Simulation summary

[DFT-HSE06] HfSn3O8 (I-42m): calculated smallest direct gap = 3.643 eV
[DFT-HSE06] rhombohedral bismuth sesquioxide (R-3c): calculated smallest direct gap = 3.539 eV; vs experimental value: Bi2O3 (β, tetragonal, P-421c): band gap 2.58 eV
[HSE06@PBE] diamond (carbon), +1% (001) biaxial strain: calculated smallest direct gap = 6.654 eV; vs experimental value: unstrained C (diamond, Fd-3m): smallest direct gap 7.12 eV (natural diamond, onset of direct absorption, optical absorption)
[DFT-PBE] Pb2SnTiO6 (P4mm): calculated smallest direct gap = 2.286 eV
[GW (G0W0 from LDA)] cuprite (red copper oxide), +2.4% (111) biaxial strain: calculated smallest direct gap = 1.235 eV; vs experimental value: unstrained Cu2O (cuprite, Pn-3m): band gap 2.1 eV
[PBE0@PBE] monoclinic ordered Ge0.2Si0.8 (Cm), (100) biaxial strain, ε∥ = +1%, ε⊥ = 0: calculated smallest direct gap = 2.160 eV
[DFT-HSE06] tetragonal Cs1 F6 Rb2 Sc1 (I4/m), (110) biaxial strain, ε∥ = +2.4%, ε⊥ = 0: calculated smallest direct gap = 8.067 eV
[HSE06@PBE] Pb2AlNbO6 (P4/mmm), +2% uniaxial strain along [110]: calculated smallest direct gap = 2.413 eV
[HSEsol] tetragonal ordered Sc0.5Al0.5N (I41/amd): calculated smallest direct gap = 2.148 eV
[DFT-PBEsol] Ga2B2N3P (Amm2): calculated smallest direct gap = 0.593 eV
[BLYP] trigonal Mg2 S3 Se3 Zn4 (P3m1): calculated smallest direct gap = 1.742 eV
[HSE06@PBE] Ruddlesden-Popper Sr2ZrO4, at p = 8 GPa: calculated smallest direct gap = 5.286 eV
[HSE06@PBE] orthorhombic cesium strontium chloride (Cmcm), (100) biaxial strain, ε∥ = +1.5%, ε⊥ = 0: calculated smallest direct gap = 6.688 eV
[DFT-PBE] trigonal Al1 Ga1 In1 P3 (P3m1): calculated smallest direct gap = 0.876 eV
[HSEsol] ScGaAl2N4 (Cm): calculated smallest direct gap = 4.340 eV
[HSE06@PBE] PbSbS2Br (C2/m), +1% uniaxial strain along [100]: calculated smallest direct gap = 2.051 eV
[HSE06@PBE] GaAl3O6 (Cm), +1.6% uniaxial strain along [001]: calculated smallest direct gap = 5.934 eV; vs experimental value: GaAl3O6 (alloy, R-3c): band gap 7.88 eV (film, XPS energy-loss onset)
[r²SCAN+D3(BJ)] 4H-stannic selenide (P63mc), (0001) biaxial strain, ε∥ = -4.5%, ε⊥ = 0: calculated smallest direct gap = 0.658 eV; vs experimental value: unstrained SnSe2 (CdI2 type (C6), P-3m1): smallest direct gap 1.62 eV (direct transition, optical absorption)
[DFT-PBE] Al3B5N8 (Pmm2): calculated smallest direct gap = 3.500 eV
[DFT-r2SCAN] monoclinic ordered Ge0.5Si0.5O2 (P21): calculated smallest direct gap = 4.984 eV
[DFT-r2SCAN] trigonal ordered MgS0.5Se0.375Te0.125 (P3m1), +0.75% (0001) biaxial strain: calculated smallest direct gap = 1.956 eV
[DFT-PBEsol] orthorhombic In2 N5 Sc2 Y1 (Immm), (100) biaxial strain, ε∥ = +2%, ε⊥ = 0: calculated smallest direct gap = 1.052 eV
[DFT-PBEsol] MgTa2O6 (P42/mnm): calculated smallest direct gap = 2.933 eV; vs experimental value: optical gap 4.28 eV (at an unstated temperature, from the absorption edge in transmission, on a single crystal)
[rVV10] Ge1 S1 Sb2 Te3, sheet: calculated smallest direct gap = 0.538 eV
[DFT-PBEsol] tetragonal O5 Ta1 V1 (I4mm), lattice parameters set to TaNbO5 values (remark: doubtful: the gap is so narrow that the bands may be crossed or inverted): calculated smallest direct gap = 0.057 eV
[TASK] trigonal C2 Si1 (P3m1): calculated smallest direct gap = 3.254 eV
[DFT (LDA)] tetragonal ordered Sn0.25Si0.75 (P-4m2), uniaxial strain ε = +2.25% along [110] (remark: doubtful: the gap is so narrow that the bands may be crossed or inverted): calculated smallest direct gap = 0.284 eV
[r²SCANh] orthorhombic Pb1 S4 Sc2 (Pnma): calculated smallest direct gap = 2.713 eV
[PBE+D3(BJ)] hexagonal ordered W0.5Mo0.5Se2 (P-6m2): calculated smallest direct gap = 1.329 eV; vs experimental value: W0.5Mo0.5Se2 (alloy, P63/mmc): smallest direct gap 1.56 eV (optical absorption at room temperature)
[DFT-PBEsol] TiNiSi (F-43m), +1.6% uniaxial strain along [111], other dimensions held: calculated smallest direct gap = 1.218 eV
[DFT-r2SCAN] orthorhombic ordered InCl0.5Br0.5 (Amm2): calculated smallest direct gap = 1.413 eV
[HSE03] monoclinic Bi1 Sb3 Se1 Te5 (Cm): calculated smallest direct gap = 0.321 eV